Calculated properties

At the PBE+D3(BJ) level, trigonal SnTiS2Se2 (space group P3m1) shows a lattice parameter along the a axis of 3.606 Å, a unit-cell parameter c of 11.67 Å, a mass density of 4.912 g/cm³ and an average nearest-neighbor distance of 2.547 Å.
At the PBE+D3(BJ) level, WMoSe4 (space group P-6m2) (-0.8% biaxial strain in the (0001) plane) shows a lattice parameter along the a axis of 3.253 Å, a unit-cell parameter c of 12.80 Å, a mass density of 8.431 g/cm³, an average nearest-neighbor distance of 2.527 Å, a minimum first-shell distance around W of 2.531 Å and a maximum distance from W to its first-shell neighbors of 2.531 Å.
At the DFT (PBEsol) level, TaWCo6 (space group P-6m2) (+1.5% biaxial strain in the (11-20) plane) shows a lattice parameter along the a axis of 5.115 Å, a unit-cell parameter c of 4.130 Å, a mass density of 12.91 g/cm³, an average nearest-neighbor distance of 2.448 Å, a minimum first-shell distance around Co of 2.395 Å and a maximum distance from Co to its first-shell neighbors of 2.696 Å.
At the DFT (PBE) level, orthorhombic Ta2CSi (space group Pmmn) (at 12 GPa) shows a lattice parameter along the a axis of 3.041 Å, a b-axis length of 4.686 Å, a unit-cell parameter c of 7.558 Å, a mass density of 12.39 g/cm³, an average nearest-neighbor distance of 2.230 Å and a Ta-site bond distance averaged over the first neighbor shell of 2.193 Å.
According to DFT (PBE), tetragonal CoMnLa2Si2 (space group P-4m2) (+1% isotropic strain within the (001) plane) has a lattice parameter along the a axis of 4.140 Å, a unit-cell parameter c of 7.146 Å, a mass density of 6.073 g/cm³, an average nearest-neighbor distance of 2.586 Å, a minimum first-shell distance around Mn of 2.363 Å and a maximum distance from Mn to its first-shell neighbors of 2.363 Å.
According to DFT (r2SCAN), tetragonal Nb2CN (space group P4/mmm) has a lattice parameter along the a axis of 3.143 Å, a unit-cell parameter c of 4.448 Å, a mass density of 8.008 g/cm³, an average nearest-neighbor distance of 2.222 Å, a minimum first-shell distance around N of 2.222 Å and a maximum distance from N to its first-shell neighbors of 2.224 Å.
According to DFT (PBE), TaNb5N6 (space group Pmm2) (+1% uniaxial strain along [100]) has a lattice parameter along the a axis of 2.983 Å, a b-axis length of 8.632 Å, a unit-cell parameter c of 5.098 Å, a mass density of 9.229 g/cm³, an average nearest-neighbor distance of 2.227 Å and a minimum first-shell distance around Ta of 2.219 Å.
At the PBE+D3(BJ) level, orthorhombic GaB7N4P4 (space group Pmm2) (at 1 GPa) shows a lattice parameter along the a axis of 5.880 Å, a b-axis length of 6.428 Å, a unit-cell parameter c of 5.115 Å, a mass density of 2.794 g/cm³, an average nearest-neighbor distance of 1.595 Å and a minimum first-shell distance around B of 1.439 Å.
When LuH2 (Fm-3m) is measured, a = 5.033 Å (cubic fluorite-type, powder) and the density is 9.22 g/cm³ (fluorite). At the DFT (r2SCAN) level, fluorite-type LuH2 shows a lattice parameter along the a axis of 5.004 Å, a mass density of 9.384 g/cm³ and an average nearest-neighbor distance of 2.167 Å.
At the DFT (LDA) level, cubic PbRbI3 (space group Pm-3m) (at 2 GPa) shows a lattice parameter along the a axis of 5.957 Å, a mass density of 5.288 g/cm³ and an average nearest-neighbor distance of 3.226 Å.
When MnCsCl3 (R3m) is measured, a = 7.29, c = 27.48 Å (diffraction). When MnCsCl3 (MnCsCl3 I (rhombohedral, 9-layer), R-3m) is measured, the density is 3.49 g/cm³ (X-ray density). At the DFT (PBEsol) level, rhombohedral MnCsCl3 (space group R3m) shows a lattice parameter along the a axis of 7.174 Å, a unit-cell parameter c of 26.73 Å, a mass density of 3.691 g/cm³ and an average nearest-neighbor distance of 2.705 Å.
According to DFT (PBEsol), orthorhombic Sn2PtFe9 (space group Cmmm) (+2.4% uniaxial strain parallel to [100]) has a lattice parameter along the a axis of 5.386 Å, a b-axis length of 15.93 Å, a unit-cell parameter c of 3.646 Å, a mass density of 9.930 g/cm³, an average nearest-neighbor distance of 2.611 Å and a minimum first-shell distance around Pt of 2.594 Å.